Task: estimate the PBEsol result for RbMoTeO<sub>6</sub> (#162).
Answer: near-Fermi-level density of states (DOS, window half-width ≈ 0.4 eV) 0.281 states/eV per atom, near-E<sub>F</sub> spin polarization 15.13 %, largest local magnetic moment (spin contribution) 0.342 Bohr magnetons and energy per atom referenced to the P312 atomic arrangement 42.14 meV/atom

Task: estimate the r2SCAN result for Y<sub>6</sub>AsBi<sub>3</sub>Sb<sub>2</sub> (#5).
Answer: shortest Sb–neighbor distance in the first coordination shell 3.087 angstrom and longest Sb bond length in the first coordination shell 3.158 angstrom

Task: estimate the PBEsol result for Al2Ni (I41/amd).
Answer: theoretical band gap 0.0 eV

Task: estimate the N12 result for Cd2HfTiO6 (R3) (remark: doubtful).
Answer: reciprocal of the direction-averaged inverse hole effective mass 1.417 m0

Q: What does HSE06+D3 give for C<sub>5</sub>H<sub>13</sub>Cl<sub>3</sub>N<sub>2</sub>Mg (#4)?
A: The mass density is 1.449 g/cm^3, the ⟨d<sub>NN</sub>⟩ is 1.264 angstrom, the cell length a is 6.941 angstrom, the b is 8.151 angstrom, the length of lattice vector c is 9.706 angstrom and the conventional unit-cell parameter β is 104.6 degrees.

Task: estimate the r²SCAN+SOC result for Y<sub>4</sub>ZrN<sub>5</sub> (#87).
Answer: volume per atom 14 Å³/atom

Q: What does GW (G0W0 from r²SCAN) give for 4H-SiC ([1-100]–[11-20] shear strain: +4.5%)?
A: The theoretical band gap is 2.9 eV.
In the lab, unstrained SiC (4H, P63mc) shows a band gap of 3.26 eV (below 5 K).

Q: What does HSE06+D3 give for SiCl4 (C2/c)?
A: The photon energy at which the absorption coefficient reaches 10 μm⁻¹ is 7.910 eV, the reflectivity R(λ = 589 nm) is 5.256 %, the 589 nm refractive index is 1.595, the k (589 nm) is 0.000, the 193 nm refractive index is 1.799 and the k (193 nm) is 0.000.

Q: What does HSE03 give for MgZrPd<sub>2</sub> (#194)?
A: The bulk modulus K is 126 GPa.

Q: What does MACE-MPA-0 (machine-learned potential) give for TaCoAgAl (#216)?
A: The volume per atom is 15 Å³/atom.

Task: estimate the SOGGA result for AgZn<sub>5</sub> (#216).
Answer: E<sub>f</sub> 0.0 eV atom⁻¹

Task: estimate the r²SCAN+D3(BJ) result for Ta3ReS6Se2 (Imm2, orthorhombic) (under biaxial strain of +3% in the (010) plane).
Answer: near-Fermi-level density of states (DOS, window half-width ≈ 0.4 eV) 0.384 states/eV per atom, strain energy 27.19 meV/atom and average in-plane stress (tensile positive) 7.109 GPa

Task: estimate the BLYP+SOC result for CoNi (#166) (pressurized to 9 GPa).
Answer: magnetic moment per atom 1.1 μB/atom
When CoNi (alloy, Fm-3m) at ambient pressure is measured, the saturation moment per atom is 1.235 μB (magnetic induction).

Task: estimate the HSE06 result for Mg<sub>2</sub>GeSn<sub>3</sub>O<sub>6</sub> (#8).
Answer: volume per atom 17 Å³/atom

Q: What does LDA give for Ge2Te (Cmcm) (on the lattice of Si2Te)?
A: The near-Fermi-level density of states (DOS, window half-width ≈ 0.2 eV) is 0.251 states/eV per atom.

Task: estimate the PBEsol result for NbInF3 (Pm-3m).
Answer: near-Fermi-level density of states (DOS, window half-width ≈ 0.2 eV) 1.222 states/eV per atom

Task: estimate the HSE06+D3 result for SbSe<sub>2</sub> (#12) ((001)-plane biaxial strain: +1%).
Answer: cell length a 11.44 angstrom, b 4.063 angstrom, length of lattice vector c 7.999 angstrom, mass density 5.362 g/cm^3, ⟨d<sub>NN</sub>⟩ 2.498 angstrom and shortest Sb–neighbor distance in the first coordination shell 2.566 angstrom

Task: estimate the MS-B86bl result for Y<sub>3</sub>CoZn<sub>2</sub>Al<sub>3</sub> (#189).
Answer: E<sub>f</sub> -0.5 eV atom⁻¹

Task: estimate the HSE06 result for Pb<sub>2</sub>ZrTaO<sub>6</sub> (#225).
Answer: ν<sub>VRH</sub> 0.422, longitudinal wave speed c<sub>L</sub> in a polycrystal 4.925 km s⁻¹, v<sub>t</sub> (polycrystal) 1.809 km s⁻¹ and Debye temperature derived from elastic moduli 255.0 K

Q: What does SevenNet-l3i5 (machine-learned potential) give for MoRu<sub>6</sub>Co<sub>3</sub> (#156) ((10-10)-plane biaxial strain: +3%)?
A: The volume per atom is 14 Å³/atom.

Q: What does r2SCAN give for HfW<sub>2</sub>N (#129)?
A: The volume per atom is 14 Å³/atom.

Q: What does LDA give for Zn<sub>3</sub>GeO (#221)?
A: The near-Fermi-level density of states (DOS, window half-width ≈ 0.2 eV) is 0.283 states/eV per atom, the single-crystal elastic constant C11 is 145.8 GPa, the single-crystal elastic constant C12 is 97.55 GPa and the single-crystal elastic constant C44 is -9.46 GPa.

Task: estimate the LDA result for Bi<sub>3</sub>Se<sub>4</sub> (#166).
Answer: volume per atom 28 Å³/atom
Measurements on Bi3Se4 (R-3m) find a volume of 29.67 Å³/atom (diffraction).

Q: What does r2SCAN give for C<sub>19</sub>Cr<sub>2</sub>Fe<sub>3</sub>O<sub>19</sub>Sb<sub>2</sub> (#2) (-1% strain applied along the [010] axis)?
A: The theoretical direct gap E<sub>g</sub>,dir is 1.888 eV.

Q: What does PBEsol give for NaMgSb (#129) (-2% strain applied along the [110] axis) (remark: without LO-TO splitting)?
A: The ω<sub>max</sub>(Γ) is 282 cm-1.

Q: What does SevenNet-l3i5 (machine-learned potential) give for VRuCoGa (#216)?
A: The modulus of rigidity (Hill average) is 24.18 GPa, the E<sub>Hill</sub> is 69.93 GPa, the single-crystal elastic constant C11 is 222.4 GPa, the single-crystal elastic constant C12 is 212.1 GPa, the single-crystal elastic constant C44 is 58.13 GPa and the ν<sub>VRH</sub> is 0.446.

Task: estimate the r2SCAN result for NiZrGeAs (#129).
Answer: near-Fermi-level density of states (DOS, window half-width ≈ 0.2 eV) 0.597 states/eV per atom, near-E<sub>F</sub> spin polarization -53.63 % and largest local magnetic moment (spin contribution) 0.271 Bohr magnetons

Task: estimate the PBEsol result for NaBiSn<sub>2</sub>O<sub>6</sub> (#12).
Answer: E<sub>f</sub> -1.5 eV atom⁻¹

Q: What does MACE-MPA-0 (machine-learned potential) give for TiGeO<sub>4</sub> (#82) (fixed SiGeO<sub>4</sub> cell)?
A: The modulus of rigidity (Hill average) is 9.15 GPa, the E<sub>Hill</sub> is 24.77 GPa, the single-crystal elastic constant C11 is 51.16 GPa, the single-crystal elastic constant C12 is 3.78 GPa, the single-crystal elastic constant C13 is 27.13 GPa and the single-crystal elastic constant C33 is 40.34 GPa.

Task: estimate the HSE06+D3 result for HfZr<sub>3</sub>Se<sub>12</sub> (#8) (-1.5% strain applied along the [010] axis).
Answer: theoretical band gap 1.0 eV

Q: What does r2SCAN give for PbCd2SnSe4 (Pmmm)?
A: The E<sub>f</sub> is -0.6 eV atom⁻¹.

Task: estimate the r2SCAN result for Cu<sub>3</sub>BrI<sub>2</sub> (#44).
Answer: E<sub>f</sub> -0.4 eV atom⁻¹